Fe3 Mo1 Si2 in P4/mmm was studied in SCAN (remark: doubtful: it includes the strain energy of another functional's geometry), where its formation energy equals -0.22 eV per atom.
Li4 Sb2 Sr1 in R-3m was studied in r2SCAN, where its formation energy equals -0.93 eV per atom.
Au1 Ca1 Ge2 Pt1 in I-4m2 was studied in HSE06 (remark: doubtful: it includes the strain energy of another functional's geometry), where its formation energy equals -0.60 eV per atom.
Ca2 O1 Sn1 Sr1 in P4/mmm was studied in LAK, where its formation energy equals -1.65 eV per atom.
Within r2SCAN, TiVCo2P2 in P-4m2 is found to have a formation energy of -0.80 eV per atom.
Within MACE-MPA-0 (machine-learned potential), ordered RhGa0.25Al0.75 in P4/mmm is found to have a formation energy of -1.01 eV per atom.
Within HSE06, Cu1 Rh2 Si1 in P4/mmm (remark: doubtful: it includes the strain energy of another functional's geometry) is found to have a formation energy of -0.69 eV per atom.
Au1 Sn1 in Pm-3m was studied in RPA@r²SCAN, where its formation energy equals 0.01 eV per atom. Measurements on Au1 Sn1 (P63/mmc) find a formation enthalpy of -30.5 kJ/mol (at 273 K, by metal solution calorimetry).
Al3 As8 Ga4 In1 in R3m was studied in PBEsol, where its formation energy equals -0.33 eV per atom.
Within r²SCAN+D3(BJ), As1 Fr1 Na2 S4 in I-42m is found to have a formation energy of -1.01 eV per atom.
Cs1 Na3 P2 Rb2 in R-3m was studied in r2SCAN, where its formation energy equals -0.35 eV per atom.
Within r2SCAN, Hg1 Li2 S3 Se1 Si1 in Cm is found to have a formation energy of -0.96 eV per atom.